Calculated properties

Formula, Space group, System, Theory, Remark, Intrinsic resistivity at 300 K [μΩ-cm], expt.
Ca2Rh3P, R-3m, -, GGA-PBEsol, -, 35.0, -
CaAgCu, P4/nmm, -, GGA-PBEsol, -, 8.3, -
GaGePt4, "P4/mmm, No. 123", -, GGA-PBEsol, -, 3.5, -
Ir6NbW, "P-6m2, No. 187", -, r²SCAN, -, 14.5, -
AgPd2Sc, "P4/mmm, No. 123", on the lattice of ScPd2Cu, r²SCAN, -, 11.0, -
RhW, "P4/mmm, No. 123", -, GGA-PBEsol, -, 6.8, -
MAX-phase CGeNb2, -, -, GGA-PBEsol, -, 18.9, -
AlHf4, "I4/m, No. 87", -, GGA-PBEsol, -, 82.5, -
AuLa2Rh, "R3m, No. 160", -, r²SCAN, -, 62.5, -
MgNY3, "Pmmm, No. 47", -, GGA-PBEsol, -, 39.4, -
AuCMo2, "P63/mmc, No. 194", -, GGA-PBEsol, -, 37.8, -
T′-La2CuO4, I4/mmm, -2% biaxial strain in the (001) plane, r²SCAN, -, 19.4, -
LaPtGa2Al, Imm2, -, r²SCAN, -, 27.6, -
AlZn3, "I4/mmm, No. 139", -, GGA-PBEsol, -, 4.2, -
N3Ta2Zr, "Ima2, No. 46", -, r²SCAN, -, 37.5, -
AlCTi2, "R3m, No. 160", -, GGA-PBEsol, -, 13.5, AlCTi2 (P63/mmc): resistivity 36 μΩ cm (295 K)
MoNbW2, "F-43m, No. 216", -, GGA-PBEsol, -, 5.0, -
Mo7Ta, "Im-3m, No. 229", -, GGA-PBEsol, -, 4.7, -
AgAuMgY, "F-43m, No. 216", -, r²SCAN, doubtful: two programs disagree under PBEsol, 21.6, -
AlCu4Mg3, "P4/mmm, No. 123", on the lattice of Mg3Rh4Al, r²SCAN, -, 5.3, -
C2NbV2, "R-3m, No. 166", -, r²SCAN, -, 17.1, -
CNO2Sc4, "I4/mmm, No. 139", -, GGA-PBEsol, -, 14.8, -
fcc Pt, -, -, r²SCAN, -, 10.1, resistivity 11 μΩ cm (bulk)
Mo3N4V, "P-3m1, No. 164", -, GGA-PBEsol, -, 21.3, -